Simulation summary

formula  space group  case  experiment  functional  remark  result
ordered Zr<sub>0.75</sub>Hf<sub>0.25</sub>Se<sub>0.5</sub>Te<sub>1.5</sub>  #10  -  -  r²SCAN+rVV10  -  lattice parameter along the a axis 9.493 angstrom; cell parameter along the b axis 3.941 angstrom; length of lattice vector c 9.620 angstrom; D<sub>calc</sub> 6.349 g/cm^3; average distance from each atom to its closest neighbor 2.803 angstrom; lattice parameter β (conventional cell) 91.01 °
In3GaAl3Sb7  R3m  -  -  r2SCAN  doubtful: the gap is so narrow that the bands may be inverted  electron band mass 0.05 m_e
MgMnTeO<sub>6</sub>  #149  external pressure of 4 GPa  -  PET-OMat-S (machine-learned potential)  not the ground state  volume per atom 11 Å³/atom
WPd<sub>2</sub>Se<sub>6</sub>  #12  -  -  HSE06  -  density of electronic states g(E) within roughly 0.2 eV on either side of the Fermi level 0.448 states/eV per atom
C<sub>4</sub>H<sub>9</sub>NO<sub>4</sub>Se  #7  (001) biaxial strain, ε<sub>∥</sub> = +1.6%, ε<sub>⊥</sub> = 0  -  HSE06+D3(BJ)  -  electron band mass 2.23 m_e
Ta3SBr7  Cm  -  -  HSE06+D3(BJ)  -  calculated direct gap E<sub>g</sub>,dir 1.613 eV; median optical excitation energy 6.480 eV
Ruddlesden–Popper Sr3Ti2O7  I4/mmm  -  volume 12.92 Å³/atom (diffraction)  rigid-ion Morse (force field)  -  volume per atom 13 Å³/atom
Ag<sub>2</sub>AuCu<sub>5</sub>  #38  external pressure of 15 GPa  -  v2-sregTM  -  calculated band gap 0.0 eV
GaBN<sub>2</sub>  #160  -  -  HSE06  -  calculated direct gap E<sub>g</sub>,dir 4.860 eV; direction-averaged hole mass m<sub>h</sub> (harmonic mean) 0.561 m_e
Ga<sub>4</sub>BN<sub>4</sub>Sb  #160  -  -  PBEsol  -  volume per atom 13 Å³/atom
MgBi2O6  P42/mnm  -  band gap 1.8 eV (powder, optical band gap)  rSCAN  doubtful: the gap is so narrow that the bands may be crossed or inverted  calculated direct gap E<sub>g</sub>,dir 0.020 eV
ordered MoGe<sub>0.75</sub>Sn<sub>0.25</sub>  #38  external pressure of 1 GPa  -  r2SCAN  -  volume per atom 20 Å³/atom
CSe<sub>2</sub>  #205  external pressure of 3 GPa  -  r²SCAN+rVV10  -  lattice parameter along the a axis 6.613 angstrom; D<sub>calc</sub> 3.903 g/cm^3; average distance from each atom to its closest neighbor 1.688 angstrom; shortest C nearest-neighbour distance 1.688 angstrom; longest C–neighbour distance in the first coordination sphere 1.688 angstrom; ΔV/V -17.88 %
NaHgN3O6  R3  -  -  HSE06  -  D<sub>calc</sub> 3.641 g/cm^3; average distance from each atom to its closest neighbor 1.457 angstrom; lattice parameter along the a axis 7.306 angstrom; length of lattice vector c 10.70 angstrom; average Na-site bond length (6 nearest neighbors) 2.475 angstrom
Na2ScRuO6  Fm-3m  -  -  MACE-MPA-0 (machine-learned potential)  without LO-TO splitting  highest-frequency Γ mode without LO–TO splitting 786 cm^-1
ScRhSnAl<sub>4</sub>  #123  (100) biaxial strain, ε = +1%  -  HSE06  -  calculated band gap 0.0 eV